Simulation summary

K2Li2Ba4Ag4Po3Te9 (P1)
functional: r2SCAN+rVV10
V/N: 31.4 A^3/atom

anti-ThCr2Si2-type La2BiO2
functional: r2SCAN, for the best-conducting or the mean polarisation
lowest plasmon resonance energy (max-conductivity or avg. polarization): 2.01 eV

Hf3TiSi4O16 (P-4m2)
functional: HSE06
calculated energy band gap: 4.23 eV

HfAu4 (I4/m)
functional: PBEsol
net magnetization: 0.00 Bohr magnetons per atom

Ba4InSb3O12 (P4/mmm, #123)
functional: DD-r2SCANH with spin-orbit coupling
calculated energy band gap: 1.37 eV

KSnSb (R3m), temperature: 300
functional: Boltzmann equation in r2SCAN
isotropic average of the lattice thermal conductivity tensor at 300 K (Boltzmann transport, r2SCAN meta-GGA): 2.54 W m-1 K-1
r2SCAN BTE phonon thermal conductivity κph in the direction of poorest heat conduction at 300 K: 1.48 W m-1 K-1
κL,max/κL,min at 300 K (r2SCAN, BTE): 2.07
average frequency-normalised phonon linewidth at 300 K (Boltzmann transport, r2SCAN): 2.01 %
relative coherence contribution to the lattice thermal conductivity at 300 K (BTE, r2SCAN): 1.37 %

TiP2O7 (P4bm)
functional: r2SCAN+rVV10
net magnetization: 0.00 Bohr magnetons per atom

ZnSi2Se (R3m, #160)
functional: r2SCAN
D_calc: 3.89 g/cm3
decomposition energy (negative if stable): 133 meV atom⁻¹
cohesive energy of the solid: 3.63 eV/atom

AgIn5Se8 (P-42m, #111)
functional: r2SCAN+rVV10
V/N: 28.3 A^3/atom
experimental value: volume = 27.86 Å³/atom (diffraction)

SrFe2O4 (Pnma, #62), gap: HSE06, wavelength: 193, thickness: 500
functional: r2SCAN+U with independent particles and HSE06's gap, at long wavelengths
static refractive index in the independent-particle approximation: 2.19
IPA birefringence Δn(0) in the static limit: 0.067

GdAlNb2O6 (C2, #5)
functional: r2SCAN
remark: the magnetic order is undecided
net magnetization: 0.70 Bohr magnetons per atom

Zr2GaN (P6_3/mmc, #194)
functional: r2SCAN
relative spread of the superconducting gap over the Fermi surface (r2SCAN, with any SOC correction): 105 %
London magnetic penetration depth of the defect-free crystal (r2SCAN plus any SOC correction): 59 nm
clean-limit coherence length (r2SCAN, with any SOC correction): 608 nm
λ⟨ω²⟩ (r2SCAN, with any SOC correction): 317 meV²
logarithmically averaged phonon energy ħω_log: 17.2 meV

RuOs (Pmma)
functional: phonons alone in r2SCAN, at 300 K
electronic mean free path ℓ at T = 300 K calculated with r²SCAN: 9.5 nm

Ag3TaS4(101) (I-42m, #121)
functional: r2SCAN+rVV10
remark: perhaps lowered by a distortion
γ_surf: 0.34 J/m^2

GaAlP2 (Pna2_1, #33)
functional: G₀W₀@r2SCAN
calculated Eg,dir − Eg (G0W0, no excitonic effects): 0.07 eV

ScZrN2 (P4/mmm), (110) surface
functional: r2SCAN
work function Φ: 2.04 eV

Ti2BeB3 (Imma)
functional: r2SCAN
V/N: 9.1 A^3/atom

stishovite (SiO2) (P42/mnm), temperature: 300
functional: HSE06
κph at 300 K along the most thermally conductive direction, from the BTE at the HSE06 level: 125.75 W m-1 K-1
directionally averaged lattice thermal conductivity κL of the isotopically pure crystal at 300 K from the HSE06 phonon BTE: 89.02 W m-1 K-1
proportion of heat-carrying phonon scattering due to 4-phonon interactions at 300 K (Peierls-Boltzmann equation, HSE06 hybrid functional): 2.1 %
phonon mean-free-path at a normalised accumulated thermal conductivity of 0.5 at 300 K (Peierls–Boltzmann equation, HSE06): 50.7 nm
aa component of the lattice thermal conductivity tensor at 300 K (phonon Boltzmann equation, DFT-HSE06): 67.78 W m-1 K-1
phononic thermal conductivity κph parallel to the crystallographic b axis at 300 K from the BTE at the HSE06 level: 67.78 W m-1 K-1
experimental value: thermal conductivity = 80 W/(m K) (single crystal, 295 K, time-domain thermoreflectance)

Co4Fe8Te3Se9 (Pm)
functional: r2SCAN
V/N: 23.1 A^3/atom

ZB InAs
functional: HSEsol
V/N: 27.7 A^3/atom
experimental value: volume = 27.79 Å³/atom (diffraction)

LuNiSi3 (Cmmm), spin-orbit: if heavy
functional: the Boltzmann equation for a metal (r2SCAN, scaled by Ziman's formula, with PBEsol's spin-orbit correction)
r2SCAN Ziman electron-phonon resistivity at 77 K, SOC-corrected where applicable: 3.27 μΩ cm

YGeO2(AsO4) (P2_1/m, #11), (100) surface plane
functional: r2SCAN
γ_surf: 0.81 J/m^2

RuO2H (P2_1, #4)
functional: r2SCAN
D_calc: 6.83 g/cm3
decomposition energy (negative if stable): 63 meV atom⁻¹
cohesive energy of the solid: 4.58 eV/atom
density of states at the Fermi energy: 0.14 per eV per atom

Ta3SiN4 (Pm-3m, #221)
functional: r2SCAN
rms Fermi velocity: 9.60 10⁵ m/s
Drude plasma frequency for E ∥ a: 8.95 eV
ωp,b: 8.95 eV
plasma energy along the c direction: 8.95 eV

Mo6OsGe (Pm-3, #200)
functional: r2SCAN
D_calc: 11.42 g/cm3
decomposition energy (negative if stable): 38 meV atom⁻¹
cohesive energy of the solid: 5.75 eV/atom
density of states at the Fermi energy: 0.95 per eV per atom

CrTiO2N (Cc, #9)
functional: r2SCAN
B0: 228 GPa

Sr2PdO3 (Immm, #71)
functional: r2SCAN+rVV10
net magnetization: 0.00 Bohr magnetons per atom

CaNiO2 (R-3m)
functional: r2SCAN, quasi-harmonic to first order
direction-averaged linear expansion coefficient αL(300 K) computed with the r2SCAN functional: 11.5 ×10⁻⁶ K⁻¹
mean linear CTE (300–1000 K, r2SCAN): 13.1 ×10⁻⁶ K⁻¹
thermodynamic Gruneisen parameter γth at T = 300 K from the r2SCAN meta-GGA: 1.70
r2SCAN thermal pressure coefficient at 300 K: 5.21 MPa/K

PtTiO4(100) (I4_1md, #109)
functional: r2SCAN+U
ionization potential (IP): 6.95 eV

TiNb3Te3I5 (R3m, #160)
functional: r2SCAN+rVV10
maximum magnetic moment on an individual atom: 1.09 μ_B
net magnetization: 0.07 T

GaAl3P4 (Cm, #8)
functional: r2SCAN+rVV10
B0: 91 GPa

Cd2ZnSe2S (Cmc2_1, #36)
functional: HSEsol
V/N: 24.8 A^3/atom